DFT results

1. Zn$_{3}$In$_{3}$Al$_{4}$SnSbN$_{12}$ (P1): r2SCAN meta-GGA volume 12.7 Å³ per atom
2. Tb4Zr2N5 (P-3m1): r2SCAN meta-GGA volume 15.3 Å³ per atom
3. LaScGe (P4/nmm): r2SCAN meta-GGA volume 26.0 Å³ per atom
4. Cs23AlTh12Se36 (Cm): HSE06 hybrid DFT volume 38.4 Å³ per atom
5. FeNiP (Pnma): r2SCAN meta-GGA volume 11.1 Å³ per atom
6. chalcopyrite BeSiSb$_{2}$: HSE06+D3 volume 23.2 Å³ per atom
7. BaSr$_{2}$Nb$_{6}$F$_{20}$ (C2/c): r2SCAN meta-GGA volume 16.5 Å³ per atom
8. Sr$_{3}$SiO$_{5}$ (P4/ncc): r2SCAN+rVV10 volume 14.2 Å³ per atom [lab value: volume = 14.45 Å³/atom (diffraction)]
9. K$_{2}$Pt$_{8}$P (Amm2): r2SCAN meta-GGA volume 18.5 Å³ per atom
10. Th$_{3}$C$_{4}$Sb (I-42m): r2SCAN+rVV10 volume 20.2 Å³ per atom
11. Hf$_{2}$NS (P6$_{3}$/mmc): r2SCAN meta-GGA volume 14.4 Å³ per atom
12. PbAsO$_{2}$Cl (P2$_{1}$2$_{1}$2$_{1}$): r2SCAN meta-GGA volume 20.0 Å³ per atom [lab value: volume = 19.56 Å³/atom (diffraction)]
13. Nb$_{2}$PSe$_{2}$ (P6$_{3}$/mmc): DFT (PBEsol) volume 18.6 Å³ per atom
14. CaYScO$_{4}$ (Pnma): r2SCAN meta-GGA volume 12.5 Å³ per atom
15. AlF$_{3}$ (P2$_{1}$/m): r2SCAN meta-GGA volume 13.4 Å³ per atom [lab value: AlF3 (R-3c): volume = 10.90 Å³/atom (diffraction)]
16. RbZr$_{2}$OTe$_{2}$ (Amm2): r2SCAN+rVV10 volume 28.2 Å³ per atom
17. La$_{2}$ON (R-3m): r2SCAN meta-GGA volume 17.8 Å³ per atom
18. Sc2CuAs (Cmcm): r2SCAN meta-GGA volume 19.6 Å³ per atom
19. ordered K$_{0.5}$Na$_{0.5}$P (P2$_{1}$2$_{1}$2$_{1}$): r2SCAN meta-GGA volume 25.2 Å³ per atom
20. TiRu$_{3}$Ga$_{3}$ (Cmcm): r2SCAN meta-GGA volume 13.9 Å³ per atom
21. SnGe7 (P63mc): r2SCAN meta-GGA volume 24.3 Å³ per atom
22. CsZr$_{18}$Se$_{4}$S$_{12}$ (Cmm2): r2SCAN meta-GGA volume 20.7 Å³ per atom
23. K2Ba3Sb3 (P63/mcm): r2SCAN+rVV10 volume 41.7 Å³ per atom
24. CaV$_{3}$Sb$_{4}$ (Fmmm): DFT (PBEsol) volume 19.8 Å³ per atom
25. ZnGe2 (Cmcm): r2SCAN meta-GGA volume 21.2 Å³ per atom
26. RhAuIn2 (P21): r2SCAN meta-GGA volume 18.4 Å³ per atom
27. ordered W$_{0.5}$Mo$_{0.5}$ (Cmmm): r2SCAN meta-GGA volume 15.8 Å³ per atom
28. NiPt$_{3}$Al$_{4}$ (R3): r2SCAN meta-GGA volume 14.0 Å³ per atom
29. Cs3Mo2O8 (C2/c): r2SCAN+U volume 21.4 Å³ per atom
30. ordered ErW$_{0.125}$Mo$_{0.875}$O$_{3}$ (P2$_{1}$/c): r2SCAN+U volume 12.2 Å³ per atom
31. MgBe$_{2}$(PO$_{4}$)$_{2}$ (C2/c): r2SCAN meta-GGA volume 11.0 Å³ per atom
32. ordered IrSb$_{0.5}$P$_{1.5}$ (P2$_{1}$): r2SCAN+rVV10 volume 16.9 Å³ per atom